Calculated properties

1. Ba2PbHf3O9 in P4/mmm: DFT-PBE calculated band gap 3.4 eV
2. Co2Cu3 in R-3m, +1.5% biaxial strain in the (0001) plane: DFT-PBEsol cell volume per atom 11 Å3/atom
3. rock-salt zirconium mononitride, +2% (001) biaxial strain: DFT (r2SCAN) cell volume per atom 12 Å3/atom; vs measured: unstrained ZrN (Fm-3m): volume 11.99 Å³/atom (diffraction)
4. Ge3 Si5 in Cmm2, -0.8% [010] uniaxial strain: DFT (r2SCAN) frequency of the lowest Γ-point optical mode (negative values denote imaginary frequencies) 98.97 cm^-1
5. H2 Hg1 O4 Si1 in Pmc21: SCAN electron band mass 0.32 m0
6. BST50 in Pm, +2.4% (001) biaxial strain: DFT-PBE d_max from Ba to its first coordination shell 2.974 angstrom, lattice strain Δd/d0 of the (001) planes -2.848 %
7. Br4 O1 Rb6 in R-3c: DFT (r2SCAN) cell volume per atom 37 Å3/atom; vs measured: volume 36.95 Å³/atom (diffraction)
8. stannic oxide in C2/c: DFT-PBE density ρ 4.927 g cm⁻³, mean distance to the closest neighbouring atom 1.986 angstrom, cell parameter a 10.02 angstrom, lattice constant b 5.600 angstrom, unit-cell edge length c 7.432 angstrom, conventional unit cell angle β 103.0 °; vs measured: SnO2 (tetragonal, hexagonal or orthorhombic): density 6.95 g/cm³
9. Al2 In1 N3 in Cmc21: GLLB-SC calculated minimum direct band gap 3.818 eV
10. tricobalt tetraselenide in C2/m: MACE-MPA-0 (machine-learned potential) cell volume per atom 16 Å3/atom; vs measured: volume 16.40 Å³/atom (diffraction)
11. Ge1 O6 Pb1 Zn2 in R3: DFT-PBE (remark: doubtful: the gap is so narrow that the bands may be inverted) orientationally averaged effective hole mass (harmonic average) 2.101 m0
12. lanthanum yttrium oxide in P3m1: DFT-PBE cell parameter a 3.816 angstrom, unit-cell edge length c 6.054 angstrom, density ρ 6.000 g cm⁻³, mean distance to the closest neighbouring atom 2.334 angstrom, shortest Y–X distance (X in the first shell) 2.231 angstrom, d_max from Y to its first coordination shell 2.245 angstrom